DFT results

Compound  Space group  System  Functional  Bulk modulus [GPa]  expt.
orthorhombic YSeCl  Pmmn  -  SevenNet-0+D3(BJ) (machine-learned potential)  28  -
monoclinic AlCsS₂  C2/c  -  DFT-r2SCAN  17  -
tetragonal Zn₃Ir₄Si  I4/mmm  -  DFT-r2SCAN  250  -
Ti6Ga2C  P4/mmm  -  DFT-r2SCAN  140  -
hexagonal SnInSc₄C₂  P-6m2  -  DFT-PBEsol  95  -
NiCuF6  R-3  -  MACE-MPA-0 (machine-learned potential)  34  -
AlB2-type TaB2  P6/mmm  -  PET-OMat-S (machine-learned potential)  292  bulk modulus = 336.3 GPa (AlB2-type hexagonal, powder, equation of state from high-pressure X-ray diffraction)
tetragonal PdIr  I4₁/amd  -  DFT-r2SCAN  283  -
triclinic C₁₀CdMn₂O₁₀  P-1  -  rVV10  13  -
triclinic Pd₄Ni₄PtFeTi₂  P1  -  PET-OMat-S (machine-learned potential)  181  -
NbVSe4  Pm  on the lattice of NbMoSe4  r²SCAN+D3(BJ)  49  -
tetragonal Ir₃MnLa₂P₄  P-4m2  -  DFT-PBEsol  181  -
AgCu2AsSe4  I-42m  on the lattice of AgCu2SbSe4  SevenNet-l3i5 (machine-learned potential)  42  -
LaOs2Hg2C  P4/mmm  -  PET-OMAD-S (machine-learned potential)  173  -
cubic Zr₆GeSb  Pm-3  -  MACE-MPA-0 (machine-learned potential)  108  -
tetragonal La₂SrS₂F₄  I4/mmm  -  DFT-PBEsol  93  -